Computed values

Compound; Space group; System; Method; Volume per atom [Å³/atom]; experiment
Ag2MgGeO4; I-4; -; DFT-r2SCAN; 13.7; -
BiGdO3; Pnma; -; DFT-r2SCAN; 15.6; -
ZnIr2Ta; I4/mmm; -; DFT-r2SCAN; 14.8; -
BaBePO4F; Cc; -; r2SCAN0; 12.3; BaBePO4F (P1): volume 12.49 Å³/atom (diffraction)
In5Co2Zr2Sc2; P2/m; -; DFT-r2SCAN; 20.3; -
FeP2O6; C2/c; -; r2SCAN+U; 12.2; volume 12.09 Å³/atom (295 K, diffraction)
SrGe6N8; Imm2; -; DFT-r2SCAN; 13.6; -
perovskite ScErO3; -; -; DFT-HSE06; 12.0; -
Mn2Al3Si2; Cm; -; DFT-r2SCAN; 13.2; -
GaMg; I4_1/a; -; DFT-r2SCAN; 19.0; volume 19.16 Å³/atom (diffraction)
rock-salt YAs; Fm-3m; -; DFT-r2SCAN; 24.7; volume 24.21 Å³/atom (diffraction)
Fe4CdMgO8; R3m; -; r2SCAN+U; 11.2; -
Sr2OCN2; Pnma; -; DFT-r2SCAN; 17.0; -
Ti6O; P-31m; -; DFT-r2SCAN; 15.2; volume 15.43 Å³/atom (diffraction)
NbHf4ScSi4; P4/m; -; DFT-r2SCAN; 17.7; -
ZnSc4S2; Cmcm; -; DFT-r2SCAN; 19.6; -
Pt2Si3; C2/c; treated as non-magnetic; DFT-r2SCAN; 16.0; -
MgCd2Te3; Cc; -; r2SCAN+rVV10; 34.2; -
FeN; F-43m; -; r2SCAN+rVV10; 10.8; volume 9.99 Å³/atom (diffraction)
TcVHf; Imma; -; DFT-r2SCAN; 16.4; -
Zn2MgSe3; Cmc2_1; -; DFT-HSE06; 24.2; -
Sc2BaO4; C2/c; -; DFT-r2SCAN; 14.0; volume 14.05 Å³/atom (diffraction)
RuO4; P-43n; -; r2SCAN+rVV10; 14.3; -
Ru2CaAs2; I4/mmm; -; r2SCAN+rVV10; 17.9; -